At the r²SCAN level, orthorhombic GeNb5 in Cmmm, orthorhombic shows an electrical resistivity at 300 K of 47.0 μΩ-cm. According to r²SCAN, orthorhombic Te3Y4Zn in Cmmm, orthorhombic has an electrical resistivity at 300 K of 42.0 μΩ-cm. At the r²SCAN level, hexagonal Nd2RhSi3 in P6/mmm, hexagonal shows an electrical resistivity at 300 K of 47.0 μΩ-cm. At the r²SCAN level, V2GaC in P63/mmc shows an electrical resistivity at 300 K of 22.0 μΩ-cm. At the PBEsol+SOC level, tetragonal IrSi3Y in I4mm, tetragonal shows an electrical resistivity at 300 K of 27.0 μΩ-cm. At the PBEsol+SOC level, cubic CLu3Sn in Pm-3m, cubic shows an electrical resistivity at 300 K of 26.0 μΩ-cm. According to PBEsol, tetragonal Ni8Pd in I4/mmm, tetragonal has an electrical resistivity at 300 K of 2.1 μΩ-cm. At the PBEsol+SOC level, orthorhombic LaTe3 in Cmcm, orthorhombic shows an electrical resistivity at 300 K of 29.0 μΩ-cm. At the r²SCAN level, cubic AgLi2Sn in F-43m, cubic shows an electrical resistivity at 300 K of 9.1 μΩ-cm. According to PBEsol+SOC, tetragonal ScTe4 in P4/mcc, tetragonal has an electrical resistivity at 300 K of 52.0 μΩ-cm. According to r²SCAN, PrRu3B2 in P6/mmm has an electrical resistivity at 300 K of 35.0 μΩ-cm. At the r²SCAN level, rhombohedral CsGa7 in R-3m, rhombohedral shows an electrical resistivity at 300 K of 100.0 μΩ-cm. According to r²SCAN, Sc3IrZn3Ge2 in P-62m has an electrical resistivity at 300 K of 52.0 μΩ-cm. As measured, PtCu3 (Pm-3m) has a resistivity of 2.7 μΩ cm (298 K, ordered, phonon part only). At the PBEsol+SOC level, PtCu3 in Pm-3m shows an electrical resistivity at 300 K of 4.3 μΩ-cm. When IrTe2 (C2/m) is measured, the resistivity is 120 μΩ cm (polycrystal, 300 K, PPMS resistivity). According to PBEsol+SOC, IrTe2 in C2/m has an electrical resistivity at 300 K of 31.0 μΩ-cm. According to r²SCAN, cubic C4TaTi3 in Pm-3m, cubic has an electrical resistivity at 300 K of 14.0 μΩ-cm. At the r²SCAN level, orthorhombic AuLa2Rh2 in Cmmm, orthorhombic shows an electrical resistivity at 300 K of 50.0 μΩ-cm. At the r²SCAN level, hexagonal CaZn2 in P63/mmc, hexagonal shows an electrical resistivity at 300 K of 23.0 μΩ-cm. According to PBEsol+SOC, tetragonal GaHf2Sb3 in P-4m2, tetragonal has an electrical resistivity at 300 K of 34.0 μΩ-cm. According to r²SCAN, cubic CuTe2 in Pa-3, cubic has an electrical resistivity at 300 K of 72.0 μΩ-cm. According to r²SCAN, TbPdTl in P-62m has an electrical resistivity at 300 K of 54.0 μΩ-cm. At the PBEsol+SOC level, tetragonal Pd5SiSn in P4/mmm, tetragonal shows an electrical resistivity at 300 K of 13.0 μΩ-cm. According to r²SCAN, monoclinic Ca2GaPt2 in C2/c, monoclinic has an electrical resistivity at 300 K of 40.0 μΩ-cm. At the r²SCAN level, orthorhombic ordered TiGe0.5Si0.5 in Amm2, orthorhombic shows an electrical resistivity at 300 K of 26.0 μΩ-cm. At the PBEsol level, tetragonal Ag4EuIn8 in I4/mmm, tetragonal shows an electrical resistivity at 300 K of 26.0 μΩ-cm. At the PBEsol+SOC level, CaIrSn2 in Cmcm shows an electrical resistivity at 300 K of 27.0 μΩ-cm. At the r²SCAN level, Zr6CuTe2 in P-62m shows an electrical resistivity at 300 K of 59.0 μΩ-cm. At the r²SCAN level, tetragonal Rh3Ti4V in I4/mmm, tetragonal shows an electrical resistivity at 300 K of 30.0 μΩ-cm. According to r²SCAN, hexagonal PtSbSr in P-6m2, hexagonal has an electrical resistivity at 300 K of 25.0 μΩ-cm. According to PBEsol+SOC, hexagonal IrMg3 in P63cm, hexagonal has an electrical resistivity at 300 K of 15.0 μΩ-cm. According to r²SCAN, ScPdGa in Pnma has an electrical resistivity at 300 K of 39.0 μΩ-cm. According to r²SCAN, hexagonal CuLaMg4 in P-62m, hexagonal has an electrical resistivity at 300 K of 38.0 μΩ-cm.